First-principles data

According to rigid-ion Morse (force field), tetragonal Ba3Sn2TiO9 (P4/mmm, no. 123) (remark: without LO-TO splitting) has a highest optical phonon frequency at Γ of 681 1/cm. According to PET-OMat-S (machine-learned potential), tetragonal InGe (I-4m2, no. 119) (remark: without LO-TO splitting) has a highest optical phonon frequency at Γ of 129 1/cm. According to revPBE, cubic BaZrO3 (Pm-3m) (+2.4% uniaxial strain along [111], other dimensions held) (remark: without LO-TO splitting) has a highest optical phonon frequency at Γ of 448 1/cm. In the lab, unstrained BaZrO3 (cubic perovskite, Pm-3m) shows a highest zone-centre phonon of 520 cm⁻¹ (ceramic, IR spectroscopy). According to SevenNet-l3i5+D3(BJ) (machine-learned potential), WMoS2Se2 (Pm) (-3% biaxial strain in the (001) plane) (remark: without LO-TO splitting) has a highest optical phonon frequency at Γ of 417 1/cm. At the DFT (r2SCAN) level, SrPbTiSnO6 (Pmm2) (remark: without LO-TO splitting) shows a highest optical phonon frequency at Γ of 785 1/cm. According to DFT-LDA, trigonal ScGaAl2N4 (P3m1, no. 156) (remark: without LO-TO splitting) has a highest optical phonon frequency at Γ of 786 1/cm. According to DFT (PBEsol), B2 NbRu (Pm-3m, no. 221) (remark: without LO-TO splitting) has a highest optical phonon frequency at Γ of 134 1/cm. At the WC level, L10 NiCu (P4/mmm, no. 123) (remark: without LO-TO splitting) shows a highest optical phonon frequency at Γ of 309 1/cm. According to SevenNet-l3i5 (machine-learned potential), SnSi3 (Pm) (remark: without LO-TO splitting) has a highest optical phonon frequency at Γ of 444 1/cm. According to SevenNet-0 (machine-learned potential), orthorhombic TiMoN2 (Pmm2, no. 25) (remark: without LO-TO splitting) has a highest optical phonon frequency at Γ of 523 1/cm. According to PBE+D3(BJ), trigonal TeSe (P3221, no. 154) (remark: without LO-TO splitting) has a highest optical phonon frequency at Γ of 176 1/cm. At the GFN1-xTB (tight binding) level, orthorhombic SiC (Imm2, no. 44) (remark: without LO-TO splitting) shows a highest optical phonon frequency at Γ of 830 1/cm. As measured, SiC (3C (zinc blende), F-43m) has a highest zone-centre phonon of 797.5 cm⁻¹ (292 K, FTIR reflectance).